[MACE-MPA-0 (machine-learned potential)] MgZnO2 (R-3m), +1.6% uniaxial strain along [0001]: volume = 10.0 Å³ per atom
[HSE06+D3(BJ)] ordered PtSe1.5Te0.5 (P3m1), [1-100] axis strained uniaxially by -1%: volume = 19.9 Å³ per atom
[LDA] Sc6As2PSe3 (C2/m): volume = 18.9 Å³ per atom
[r2SCAN+rVV10] ordered Ti4FeZn0.5Cd0.5 (I4/mmm): volume = 15.5 Å³ per atom
[vdW-DF3-opt2] PtPd2In (P4/mmm): volume = 16.1 Å³ per atom
[r2SCAN] Mo2CuGa (Pmmm): volume = 14.3 Å³ per atom
[r2SCAN] AlNbO4 (I-4m2): volume = 11.4 Å³ per atom
[PET-OMAD-S (machine-learned potential)] YPt2Li (I4/mmm): volume = 17.0 Å³ per atom
[LDA] rhombohedral perovskite BiAlO3: volume = 10.6 Å³ per atom
[r2SCAN+rVV10] CdO (Fm-3m): volume = 12.9 Å³ per atom [experimental value: volume 12.95 Å³/atom (diffraction)]
[r2SCAN+D3(BJ)] ScBiSb2Se2Te4 (Pm), (010) biaxial strain, ε = +1.5%: volume = 31.6 Å³ per atom
[r2SCAN+rVV10] VSnO2 (R-3m): volume = 13.4 Å³ per atom
[r2SCAN] Sr2PtAu3 (R-3m): volume = 22.0 Å³ per atom
[r2SCAN+D4] Cu2GaBTe4 (I-4), [100] axis strained uniaxially by +1%: volume = 24.2 Å³ per atom
[r2SCAN] K2TlAsF6 (R3): volume = 18.6 Å³ per atom
[PET-MAD-S 1.6 (machine-learned potential)] ScIn2N3 (P3m1), +1% biaxial strain in the (0001) plane: volume = 15.5 Å³ per atom